Q: What does vdW-DF3-opt2 give for hexagonal CuBa4 (space group No. 194)?
A: The calculated density is 4.16 g/cm^3, the signed distance to the hull of all other phases (positive above) is 12 meV per atom and the N(E_F) is 1.20 per eV per atom.

Q: What does r²SCAN+rVV10 give for hexagonal HfSe (space group No. 187)?
A: The B_0 is 141 GPa.

Q: What does DD-r²SCANH with spin-orbit coupling give for β-barium tetraborate?
A: The lowest direct band-to-band transition energy minus band gap in DD-r2SCANH is 0.15 eV.

Task: estimate the DFT-r2SCAN result for monoclinic Hf12ZnCa7O32 (space group No. 8).
Answer: ΔH_f -3.5 eV atom⁻¹

Task: estimate the r²SCAN+rVV10 result for tetragonal CrCuSr2O3S (space group No. 129).
Answer: calculated density 5.34 g/cm^3, signed distance to the hull of all other phases (positive above) 18 meV per atom and atomisation energy per atom 5.27 eV atom⁻¹

Task: estimate the r²SCAN+rVV10 result for tetragonal GaCsTe2 (space group No. 122).
Answer: calculated smallest direct gap 1.66 eV

Task: estimate the DFT-r2SCAN result for a single germanium impurity atom in WC-type niobium mononitride.
Answer: N-site substitutional solution enthalpy of Ge 4.33 eV, solution energy of Ge on the N site at saturation 4.78 eV and misfit volume of substitutional germanium on the nitrogen sublattice 13.4 Å^3

Q: What does a hydrogen-like model (on r²SCAN+rVV10's band mass) give for interstitial Br in β-SnS (space group Cmcm) (remark: a hydrogen-like estimate)?
A: The donor level below the CBM is 0.00 eV and the distance of the deepest charge transition level from the closer band edge is 0.00 eV.

Task: estimate the DD-r²SCANH with spin-orbit coupling result for orthorhombic ZnSr2AsP (space group No. 59).
Answer: lowest direct band-to-band transition energy minus band gap in DD-r2SCANH 0.00 eV

When Ni3V2O8 (Cmce) is measured, the ordered moment is 2.4 μB (single crystal, for Ni, 0.1 K, single-crystal neutron diffraction).
Q: What does r²SCAN+U give for Ni3V2O8 (space group Cmce) (remark: the magnetic order is undecided)?
A: The largest site-resolved magnetic moment is 1.68 μB, the magnetisation μ_0M is 0.17 T and the FM stabilisation energy against the most favourable competing order is 0.0 meV per magnetic atom.

Task: estimate the r²SCANh result for orthorhombic Ba3GeCl2 (space group No. 71).
Answer: calculated smallest direct gap 0.47 eV, calculated density 4.19 g/cm^3 and signed distance to the hull of all other phases (positive above) 15 meV per atom

Task: estimate the r²SCAN+rVV10, against HSE06's band edges result for interstitial Co in MgHg2CdS4 (space group I-42m).
Answer: distance of the deepest charge transition level from the closer band edge 0.28 eV

Q: What does DFT-r2SCAN give for hexagonal Co3CeB2 (space group No. 191)?
A: The net spin moment is 0.0 μB/atom.

Q: What does DFT-r2SCAN give for monoclinic Nb8Pr7SrO32 (space group No. 5)?
A: The ΔH_f is -3.3 eV atom⁻¹.

Task: estimate the DFT-HSE06 result for tetragonal CrCu2S4 (space group No. 111).
Answer: calculated smallest direct gap 1.28 eV

Task: estimate the r²SCAN+rVV10 result for rhombohedral Co10Ba3O17 (space group No. 166).
Answer: net spin moment 0.1 μB/atom

Q: What does DFT-r2SCAN give for hexagonal MnScSi (space group No. 189)?
A: The ΔH_f is -0.7 eV atom⁻¹.

Q: What does r²SCAN+rVV10 give for pyrochlore Ni2Hg2OF6?
A: The modulus of rigidity is 34 GPa and the E is 94 GPa.

Task: estimate the DFT-r2SCAN result for tetragonal Al2CS (space group No. 122).
Answer: ΔH_f -0.7 eV atom⁻¹

Q: What does DFT-r2SCAN give for hexagonal Ag2Ba (space group No. 191)?
A: The calculated density is 6.55 g/cm^3, the signed distance to the hull of all other phases (positive above) is -34 meV per atom and the N(E_F) is 0.34 per eV per atom.

Q: What does r²SCAN+rVV10 give for Th2AlC2 (space group I4/mmm)?
A: The net spin moment is 0.0 μB/atom.

Task: estimate the DFT-r2SCAN result for a (1 1 0) slab of monoclinic BiRbO2 (space group No. 15).
Answer: specific surface energy 0.3 J/m2

Q: What does r²SCAN+rVV10 give for rhombohedral CdHgTeSe (space group No. 160)?
A: The average volume per atom is 32 Å³ per atom.

Q: What does DFT-HSE06 give for trigonal V4SrRaN8 (space group No. 162)?
A: The calculated smallest direct gap is 2.33 eV.